Computed values

Hf2VN3 (I4/mmm); MACE-MPA-0 (machine-learned potential); elastic constant C44: 94.22 GPa; ν (Hill average): 0.307; polycrystalline longitudinal sound velocity: 6.073 km s⁻¹; transverse sound velocity v_t of the polycrystalline aggregate: 3.202 km s⁻¹; elastic-constant Debye temperature T_D: 479.9 K
Fe3SeO6 (R3); PET-OMat-S (machine-learned potential); elastic constant C44: 52.26 GPa; ν (Hill average): 0.208; polycrystalline longitudinal sound velocity: 5.300 km s⁻¹; transverse sound velocity v_t of the polycrystalline aggregate: 3.217 km s⁻¹; elastic-constant Debye temperature T_D: 471.4 K
Ca3Hf3Si2C2 (P-4m2); PET-MAD-S 1.6 (machine-learned potential); elastic constant C44: 54.35 GPa; ν (Hill average): 0.215; polycrystalline longitudinal sound velocity: 5.447 km s⁻¹; transverse sound velocity v_t of the polycrystalline aggregate: 3.282 km s⁻¹; elastic-constant Debye temperature T_D: 403.1 K
InAl2As2Sb (P3m1); DFT-PBEsol; elastic constant C44: 25.30 GPa; ν (Hill average): 0.288; calculated Vickers hardness (empirical relation): 4.277 GPa; polycrystalline longitudinal sound velocity: 4.546 km s⁻¹; transverse sound velocity v_t of the polycrystalline aggregate: 2.481 km s⁻¹; elastic-constant Debye temperature T_D: 276.4 K
MnNiBi2 (P-3m1); SevenNet-l3i5 (machine-learned potential); elastic constant C44: 39.17 GPa; ν (Hill average): 0.339; polycrystalline longitudinal sound velocity: 3.312 km s⁻¹; transverse sound velocity v_t of the polycrystalline aggregate: 1.636 km s⁻¹; elastic-constant Debye temperature T_D: 196.2 K
Nb (Im-3m); DFT-r2SCAN; elastic constant C44: 16.63 GPa; ν (Hill average): 0.424; polycrystalline longitudinal sound velocity: 5.015 km s⁻¹; transverse sound velocity v_t of the polycrystalline aggregate: 1.820 km s⁻¹; elastic-constant Debye temperature T_D: 235.1 K [measured: C44 = 28.73 GPa (bcc, single crystal, 300 K), Poisson's ratio = 0.3951 (cubic, 298 K), longitudinal speed of sound = 4900 m/s, or 4.9 km/s (bcc), transverse speed of sound = 2090 m/s, Debye temperature = 276 K (bcc)]
TiWNbCo9 (P4mm); MACE-MPA-0 (machine-learned potential); elastic constant C44: 145.1 GPa
Co3Fe (Pm-3m); DFT-PBE; elastic constant C44: 127.8 GPa; largest on-site spin moment: 2.605 μ_B
CrFeNi2 (P4mm); MACE-MPA-0 (machine-learned potential); elastic constant C44: 128.5 GPa; ν (Hill average): 0.310; polycrystalline longitudinal sound velocity: 5.987 km s⁻¹; transverse sound velocity v_t of the polycrystalline aggregate: 3.139 km s⁻¹; elastic-constant Debye temperature T_D: 466.1 K
NbSiC2 (P3m1); PET-OMat-S (machine-learned potential); elastic constant C44: 19.51 GPa; ν (Hill average): 0.363
Li2CdPb (Fm-3m); DFT-PBE; elastic constant C44: 30.77 GPa; ν (Hill average): 0.288
HfWTi3C5 (R3m); PET-OMAD-S (machine-learned potential); elastic constant C44: 191.2 GPa
wurtzite cadmium(II) telluride (P6_3mc); bond-order (force field); elastic constant C44: 14.08 GPa; ν (Hill average): 0.313; polycrystalline longitudinal sound velocity: 3.152 km s⁻¹; transverse sound velocity v_t of the polycrystalline aggregate: 1.643 km s⁻¹; elastic-constant Debye temperature T_D: 168.8 K [measured: CdTe (F-43m): Poisson's ratio = 0.4; CdTe (phase not stated): Debye temperature = 158 K (bulk value); CdTe (zincblende, F-43m): longitudinal speed of sound = 3.4 km/s (300 K), transverse speed of sound = 1.7 km/s (300 K)]
NbWCo4 (P-6m2); PET-OMat-S (machine-learned potential); elastic constant C44: 76.70 GPa; ν (Hill average): 0.301; polycrystalline longitudinal sound velocity: 5.493 km s⁻¹; transverse sound velocity v_t of the polycrystalline aggregate: 2.931 km s⁻¹; elastic-constant Debye temperature T_D: 421.6 K
wurtzite indium mononitride (P6_3mc); DFT-PBEsol; elastic constant C44: 47.91 GPa; ν (Hill average): 0.324; calculated Vickers hardness (empirical relation): 8.151 GPa; polycrystalline longitudinal sound velocity: 5.482 km s⁻¹; transverse sound velocity v_t of the polycrystalline aggregate: 2.795 km s⁻¹; elastic-constant Debye temperature T_D: 374.1 K [measured: Vickers hardness = 11.2 GPa, Debye temperature = 660 K (298 K); InN (P63mc): C44 = 55 GPa (film, grazing-incidence inelastic x-ray scattering)]
Hf2TiCN2 (P3m1); SevenNet-l3i5 (machine-learned potential); elastic constant C44: 144.9 GPa
Cs (caesium) (Im-3m); DFT-r2SCAN; elastic constant C44: 1.24 GPa; ν (Hill average): 0.341 [measured: C44 = 1.5 GPa (bcc, 298 K), Poisson's ratio = 0.295]
Cu2GaAlO4 (P-3m1); MACE-MPA-0 (machine-learned potential); elastic constant C44: 35.17 GPa
Al4P3As (R3m); PET-OMAD-S (machine-learned potential); elastic constant C44: 35.84 GPa
W (wolfram) (Im-3m); LAK; elastic constant C44: 138.6 GPa; polarization-averaged intraband plasma energy: 7.112 eV; direction-averaged resistivity scaling figure of merit (ρ_0λ): 10.03 10⁻¹⁶ Ω m²; ν (Hill average): 0.288; polycrystalline longitudinal sound velocity: 5.183 km s⁻¹; transverse sound velocity v_t of the polycrystalline aggregate: 2.827 km s⁻¹ [measured: C44 = 161 GPa (single crystal, 293 K), plasma energy = 6.4 eV, Poisson's ratio = 0.28 (bcc), longitudinal speed of sound = 5.22 km/s (ultrasonic), transverse speed of sound = 2.89 km/s (polycrystal, 295 K); W (Im-3m): product of resistivity and mean free path = 10.1 10⁻¹⁶ Ω m² (film, by Fuchs' model, Fuchs-Sondheimer fit of resistivity against thickness)]
GeSi5 (P3m1); PET-OMat-S (machine-learned potential); elastic constant C44: 51.87 GPa; ν (Hill average): 0.215; calculated Vickers hardness (empirical relation): 8.757 GPa; polycrystalline longitudinal sound velocity: 7.523 km s⁻¹; transverse sound velocity v_t of the polycrystalline aggregate: 4.532 km s⁻¹; elastic-constant Debye temperature T_D: 541.8 K
CdO (cadmium monoxide) (P6_3mc); SevenNet-l3i5 (machine-learned potential); elastic constant C44: 17.80 GPa; ν (Hill average): 0.406; polycrystalline longitudinal sound velocity: 4.511 km s⁻¹; transverse sound velocity v_t of the polycrystalline aggregate: 1.793 km s⁻¹; elastic-constant Debye temperature T_D: 234.6 K [measured: CdO (cubic, Fm-3m): Debye temperature = 415 K]
LiAg7O4 (R-3m); MACE-MPA-0 (machine-learned potential); elastic constant C44: 5.13 GPa; ν (Hill average): 0.462; polycrystalline longitudinal sound velocity: 3.200 km s⁻¹; transverse sound velocity v_t of the polycrystalline aggregate: 0.855 km s⁻¹; elastic-constant Debye temperature T_D: 110.8 K
LiAsO2 (lithium metaarsenite) (R-3m); MACE-MPA-0 (machine-learned potential); elastic constant C44: 22.38 GPa; ν (Hill average): 0.371; polycrystalline longitudinal sound velocity: 4.752 km s⁻¹; transverse sound velocity v_t of the polycrystalline aggregate: 2.152 km s⁻¹; elastic-constant Debye temperature T_D: 323.9 K